Computed values

zinc-blende gallium arsenide (F-43m), uniaxial strain ∥ [110]: +2.4% by PET-OMat-S (machine-learned potential) -> mean lattice thermal conductivity at 300 K 29.60 W/(m K), mean lattice thermal conductivity at 300 K with a single isotope of each element 30.19 W/(m K) [measured: unstrained GaAs (F-43m): thermal conductivity 0.46 W/(cm K), or 46 W/(m K) (300 K)]
BN (F-43m), at 8 GPa by PET-MAD-S 1.6 (machine-learned potential) -> mean lattice thermal conductivity at 300 K 952.6 W/(m K), mean lattice thermal conductivity at 300 K with a single isotope of each element 1850 W/(m K) [measured: BN (F-43m) at ambient pressure: thermal conductivity 760 W/(m K) (300 K)]
rhombohedral LaAlO3 (R-3c), +0.5% biaxial strain in the (0001) plane by PET-OMat-S (machine-learned potential) -> mean lattice thermal conductivity at 300 K 6.737 W/(m K), lattice thermal conductivity across the c axis at 300 K 6.094 W/(m K), lattice thermal conductivity along the c axis at 300 K 8.022 W/(m K), mean lattice thermal conductivity at 300 K with a single isotope of each element 6.741 W/(m K) [measured: unstrained LaAlO3 (R-3c): thermal conductivity 11.5 W/(m K) (295 K, dc heated bar), thermal conductivity 0.32 W/(cm K), or 32 W/(m K) (single crystal, substrate at superconducting YBCO bolometer operating temperature)]
LaScO3 (P-6m2), at 1.5 GPa by PET-OMAD-S (machine-learned potential) -> mean lattice thermal conductivity at 300 K 10.18 W/(m K), lattice thermal conductivity across the c axis at 300 K 7.210 W/(m K), lattice thermal conductivity along the c axis at 300 K 16.12 W/(m K), mean lattice thermal conductivity at 300 K with a single isotope of each element 10.19 W/(m K)
Be2SeS (P-4m2), 4 + 4 superlattice by GGA-PBEsol -> mean lattice thermal conductivity at 300 K 61.85 W/(m K), lattice thermal conductivity across the c axis at 300 K 75.79 W/(m K), lattice thermal conductivity along the c axis at 300 K 33.97 W/(m K), mean lattice thermal conductivity at 300 K with a single isotope of each element 87.54 W/(m K)
3R-silver indium oxide, biaxially strained by +2.4% in the (0001) plane by PET-MAD-S 1.6 (machine-learned potential) -> mean lattice thermal conductivity at 300 K 11.95 W/(m K), lattice thermal conductivity across the c axis at 300 K 10.69 W/(m K), lattice thermal conductivity along the c axis at 300 K 14.46 W/(m K), mean lattice thermal conductivity at 300 K with a single isotope of each element 11.99 W/(m K)
NaCl-type barium selenide by PET-OMat-S (machine-learned potential) -> mean lattice thermal conductivity at 300 K 6.590 W/(m K), mean lattice thermal conductivity at 300 K with a single isotope of each element 6.723 W/(m K)
trigonal BaMg₂Sb₂ (P-3m1), under 1.5 GPa by PET-OMat-S (machine-learned potential) -> mean lattice thermal conductivity at 300 K 5.808 W/(m K), lattice thermal conductivity across the c axis at 300 K 5.722 W/(m K), lattice thermal conductivity along the c axis at 300 K 5.979 W/(m K), mean lattice thermal conductivity at 300 K with a single isotope of each element 5.905 W/(m K)
wurtzite ZnS (P63mc) by PET-OMat-S (machine-learned potential) -> mean lattice thermal conductivity at 300 K 32.04 W/(m K), lattice thermal conductivity across the c axis at 300 K 31.68 W/(m K), lattice thermal conductivity along the c axis at 300 K 32.77 W/(m K), mean lattice thermal conductivity at 300 K with a single isotope of each element 35.17 W/(m K) [measured: ZnS (phase not stated): thermal conductivity 0.26 W/(cm K), or 26 W/(m K) (300 K); ZnS (sphalerite, F-43m): thermal conductivity 26.6 W/(m K) (single crystal, 273 K); ZnS (wurtzite, P63mc): thermal conductivity 27 W/(m K) (in the basal plane)]
rock-salt magnesium oxide by GGA-PBEsol -> mean lattice thermal conductivity at 300 K 54.16 W/(m K), mean lattice thermal conductivity at 300 K with a single isotope of each element 61.67 W/(m K) [measured: thermal conductivity 37.7 W/(m K) (cubic, 311 K)]
cubic boron arsenide (F-43m), biaxially strained by -1.2% in the (111) plane by PET-OMAD-S (machine-learned potential) -> mean lattice thermal conductivity at 300 K 654.1 W/(m K), lattice thermal conductivity across the c axis at 300 K 663.9 W/(m K), lattice thermal conductivity along the c axis at 300 K 634.5 W/(m K), mean lattice thermal conductivity at 300 K with a single isotope of each element 700.6 W/(m K) [measured: unstrained BAs (F-43m): thermal conductivity 1320 W/(m K) (295 K); unstrained BAs (zincblende, F-43m): thermal conductivity 1300 W/(m K) (single crystal, 298 K), thermal conductivity 1300 W/(m K) (single crystal, 298 K, nearly defect-free)]
cubic Al₄Sb₃P (P-43m) by GGA-PBEsol -> mean lattice thermal conductivity at 300 K 27.01 W/(m K), mean lattice thermal conductivity at 300 K with a single isotope of each element 27.75 W/(m K)
B3 beryllium selenide, uniaxial strain ∥ [111]: -0.75% by PET-OMAD-S+D3(BJ) (machine-learned potential) -> mean lattice thermal conductivity at 300 K 122.1 W/(m K), lattice thermal conductivity across the c axis at 300 K 121.5 W/(m K), lattice thermal conductivity along the c axis at 300 K 123.5 W/(m K), mean lattice thermal conductivity at 300 K with a single isotope of each element 261.2 W/(m K)
rock-salt strontium sulfide (Fm-3m) by GGA-PBEsol -> mean lattice thermal conductivity at 300 K 12.67 W/(m K), mean lattice thermal conductivity at 300 K with a single isotope of each element 12.78 W/(m K)
delafossite copper gallium oxide (R-3m), biaxially strained by -1.2% in the (0001) plane by PET-OMat-S (machine-learned potential) -> mean lattice thermal conductivity at 300 K 20.84 W/(m K), lattice thermal conductivity across the c axis at 300 K 15.43 W/(m K), lattice thermal conductivity along the c axis at 300 K 31.66 W/(m K), mean lattice thermal conductivity at 300 K with a single isotope of each element 21.17 W/(m K)
cubic NaLi₂Sb (Fm-3m) by PET-OMat-S (machine-learned potential) -> mean lattice thermal conductivity at 300 K 3.375 W/(m K), mean lattice thermal conductivity at 300 K with a single isotope of each element 3.451 W/(m K)
diamond (carbon), biaxially strained by -1% in the (001) plane by PET-MAD-S 1.6 (machine-learned potential) -> mean lattice thermal conductivity at 300 K 2399 W/(m K), lattice thermal conductivity across the c axis at 300 K 2376 W/(m K), lattice thermal conductivity along the c axis at 300 K 2447 W/(m K), mean lattice thermal conductivity at 300 K with a single isotope of each element 3313 W/(m K) [measured: unstrained C (Fd-3m): thermal conductivity 2200 W/(m K) (300 K); unstrained C (diamond, Fd-3m): thermal conductivity 2000 W/(m K) (type I)]
rock-salt magnesium sulfide, biaxially strained by +2% in the (001) plane by PET-OMat-S (machine-learned potential) -> mean lattice thermal conductivity at 300 K 10.21 W/(m K), lattice thermal conductivity across the c axis at 300 K 9.056 W/(m K), lattice thermal conductivity along the c axis at 300 K 12.52 W/(m K), mean lattice thermal conductivity at 300 K with a single isotope of each element 10.49 W/(m K)
cubic HfNiGe (F-43m) by PET-OMat-S (machine-learned potential) (remark: doubtful) -> mean lattice thermal conductivity at 300 K 16.92 W/(m K), mean lattice thermal conductivity at 300 K with a single isotope of each element 17.66 W/(m K)
Ga3BAs4 (P-43m) by GGA-PBEsol -> mean lattice thermal conductivity at 300 K 29.09 W/(m K), mean lattice thermal conductivity at 300 K with a single isotope of each element 29.87 W/(m K)
Al2SbP (P-4m2) by GGA-PBEsol -> mean lattice thermal conductivity at 300 K 31.70 W/(m K), lattice thermal conductivity across the c axis at 300 K 35.43 W/(m K), lattice thermal conductivity along the c axis at 300 K 24.23 W/(m K), mean lattice thermal conductivity at 300 K with a single isotope of each element 32.43 W/(m K)
low quartz (silica) by PET-OMat-S+D3(BJ) (machine-learned potential) -> mean lattice thermal conductivity at 300 K 8.137 W/(m K), lattice thermal conductivity across the c axis at 300 K 6.000 W/(m K), lattice thermal conductivity along the c axis at 300 K 12.41 W/(m K), mean lattice thermal conductivity at 300 K with a single isotope of each element 8.158 W/(m K) [measured: thermal conductivity 7.5 W/(m K) (quartz, 298 K, approximate), thermal conductivity 6.19 W/(m K) (quartz, in the basal plane, 323 K), thermal conductivity 8.8 W/(m K) (α-quartz, single crystal, along c, 350 K)]
α-B (R-3m) by PET-OMat-S (machine-learned potential) -> mean lattice thermal conductivity at 300 K 126.5 W/(m K), lattice thermal conductivity across the c axis at 300 K 105.6 W/(m K), lattice thermal conductivity along the c axis at 300 K 168.2 W/(m K), mean lattice thermal conductivity at 300 K with a single isotope of each element 152.8 W/(m K) [measured: B (phase not stated): thermal conductivity 27 W/(m K) (300 K); B (β, R-3m): thermal conductivity 0.27 W/(cm K) (single crystal, 290 K, averaged over crystal directions); B (β-rhombohedral, R-3m): thermal conductivity 27.4 W/(m K) (298 K)]
tetragonal Al₂BAs₃ (I-4m2) by PET-OMat-S (machine-learned potential) -> mean lattice thermal conductivity at 300 K 39.44 W/(m K), lattice thermal conductivity across the c axis at 300 K 44.27 W/(m K), lattice thermal conductivity along the c axis at 300 K 29.79 W/(m K), mean lattice thermal conductivity at 300 K with a single isotope of each element 39.72 W/(m K)